crystal	symmetry	functional	V/N [Å3/atom]	measured
MoO3-II	-	rev-vdW-DF2	12.8	MoO3 (Pnma): volume = 12.69 Å³/atom (diffraction)
TiVO4	I-4m2	PET-OMat-S (machine-learned potential)	11.6	-
NaCaHSiO4	P2_1, No. 4	MACE-MPA-0+D3(BJ) (machine-learned potential)	11.7	volume = 11.62 Å³/atom (diffraction)
K2NiF4-type Ba2PbO4	-	r²SCAN	17.8	volume = 17.53 Å³/atom (diffraction)
HfO2	Pca2_1, No. 29	GGA-PBE	11.4	HfO2 (P21/c): volume = 11.53 Å³/atom (diffraction)
alpha-SnO	P4/nmm	r2SCAN+rVV10	17.1	volume = 18.13 Å³/atom (296 K, diffraction)
Cd3Hg3S3TeSe2	P31m	r²SCAN	28.3	-
Al4GeO8	C2/m, No. 12	rigid-ion Morse (force field)	9.6	-